Computed values

WC run on rock-salt yttrium monotelluride finished: density of states within about 0.2 eV of the Fermi level = 0.555 states/eV per atom, mean Fermi velocity = 8.139 10⁵ m/s
GGA-PBEsol run on TaVC2 in P63mc, hexagonal, at 5 GPa finished: density of states within about 0.2 eV of the Fermi level = 0.593 states/eV per atom
GGA-PBEsol run on ε-tantalum mononitride in P-62m, hexagonal, -3% equibiaxial strain in (0001), other strain components zero finished: density of states within about 0.2 eV of the Fermi level = 0.089 states/eV per atom, energy relative to the unstrained cell = 54.25 meV/atom, mean in-plane stress, positive in tension = -26.75 GPa
DFT-LDA run on Fe2CoPd in Cmcm finished: density of states within about 0.2 eV of the Fermi level = 0.738 states/eV per atom, spin polarisation near the Fermi level = -52.35 %, largest spin moment on one atom = 2.641 μB
WC run on CaCu5-type LaCo5 finished: density of states within about 0.2 eV of the Fermi level = 1.553 states/eV per atom, spin polarisation near the Fermi level = -79.12 %, largest spin moment on one atom = 1.430 μB [experimental value: ordered moment = 1.76 μB (for Co, 293 K, time-of-flight neutron powder diffraction)]
GGA-PBE run on WTiO4 in Cmmm, orthorhombic, uniaxial [001] strain of -2.4% finished: density of states within about 0.2 eV of the Fermi level = 0.604 states/eV per atom, energy relative to the unstrained cell = 6.115 meV/atom, uniaxial stress, positive in tension = -7.312 GPa
GGA-PBEsol run on CsCl-type CaHg finished: density of states within about 0.2 eV of the Fermi level = 0.558 states/eV per atom, mean Fermi velocity = 7.893 10⁵ m/s, Drude plasma energy (mean over directions) = 6.392 eV, resistivity times mean free path, ρλ (mean over directions) = 10.60 10⁻¹⁶ Ω m²
GGA-PBE run on CoAg in P-6m2, hexagonal finished: density of states within about 0.2 eV of the Fermi level = 1.044 states/eV per atom, mean Fermi velocity = 3.259 10⁵ m/s, spin polarisation near the Fermi level = -71.05 %, largest spin moment on one atom = 1.827 μB
r²SCAN run on Nb2B in P-3m1, trigonal finished: density of states within about 0.2 eV of the Fermi level = 0.608 states/eV per atom, mean Fermi velocity = 4.211 10⁵ m/s
PBE+SOC run on indium(III) arsenide in P4/mmm, tetragonal, using the InSb cell parameters finished: density of states within about 0.2 eV of the Fermi level = 0.563 states/eV per atom
PW91 run on ZrCrN2 in P4/mmm, tetragonal finished: density of states within about 0.2 eV of the Fermi level = 0.349 states/eV per atom, mean Fermi velocity = 5.836 10⁵ m/s, spin polarisation near the Fermi level = 15.27 %, largest spin moment on one atom = 2.568 μB
PW91 run on zirconium carbosulfide MAX phase, +2.4% equibiaxial strain in (11-20), other strain components zero finished: density of states within about 0.2 eV of the Fermi level = 0.214 states/eV per atom
r²SCAN run on A15 trivanadium silicide, biaxially strained by -2% in the (001) plane finished: density of states within about 0.2 eV of the Fermi level = 1.187 states/eV per atom
GGA-PBE run on TaVCN in P3m1, trigonal, biaxially strained by +3% in the (10-10) plane finished: density of states within about 0.2 eV of the Fermi level = 0.742 states/eV per atom, mean Fermi velocity = 2.609 10⁵ m/s, energy relative to the unstrained cell = 37.64 meV/atom, mean in-plane stress, positive in tension = 18.36 GPa
LDA (VWN) run on GdCo3B2 in P6/mmm, -3% uniaxial strain along [0001] finished: density of states within about 0.2 eV of the Fermi level = 0.566 states/eV per atom, spin polarisation near the Fermi level = -1.12 %, largest spin moment on one atom = 6.897 μB
GGA-PBE run on Mn2SbPb in P-6m2, +2% biaxial strain in the (0001) plane finished: density of states within about 0.2 eV of the Fermi level = 0.546 states/eV per atom, mean Fermi velocity = 4.868 10⁵ m/s, spin polarisation near the Fermi level = -4.65 %, largest spin moment on one atom = 3.375 μB, energy relative to the unstrained cell = 5.075 meV/atom, mean in-plane stress, positive in tension = 2.030 GPa
GGA-PBE run on Mn4GaAlB4 in C2/m, monoclinic, biaxially strained by +0.5% in the (010) plane finished: density of states within about 0.2 eV of the Fermi level = 0.544 states/eV per atom, spin polarisation near the Fermi level = 30.99 %, largest spin moment on one atom = 0.452 μB, energy relative to the unstrained cell = 0.504 meV/atom, mean in-plane stress, positive in tension = 2.381 GPa
r²SCAN run on CrB-type HfAl finished: density of states within about 0.2 eV of the Fermi level = 0.514 states/eV per atom, mean Fermi velocity = 5.194 10⁵ m/s, melting point = 1854 K [experimental value: melting point = 2073 K (congruent melting point from the assessed Al-Hf phase diagram)]
GGA-PBE run on FeCoNi in P3m1 finished: density of states within about 0.2 eV of the Fermi level = 0.973 states/eV per atom, mean Fermi velocity = 2.664 10⁵ m/s, spin polarisation near the Fermi level = -66.94 %, largest spin moment on one atom = 2.629 μB
r²SCAN run on Hf4CN2 in I-4m2, tetragonal, uniaxial [110] strain of -2.25% finished: density of states within about 0.2 eV of the Fermi level = 0.506 states/eV per atom, energy relative to the unstrained cell = 5.554 meV/atom, uniaxial stress, positive in tension = -6.114 GPa
GGA-PBEsol run on Ca3GeP in Pm-3m finished: density of states within about 0.2 eV of the Fermi level = 0.908 states/eV per atom
LAK run on Zr3CN in R3c, rhombohedral finished: density of states within about 0.2 eV of the Fermi level = 0.733 states/eV per atom
GGA-PBE run on Ag4In2SnSb in Pmm2, orthorhombic finished: density of states within about 0.2 eV of the Fermi level = 0.386 states/eV per atom
r²SCAN run on Mn3RhN in Pm-3m, cubic (remark: doubtful: a missing or small moment may come from starting with too little spin, or none) finished: density of states within about 0.2 eV of the Fermi level = 1.290 states/eV per atom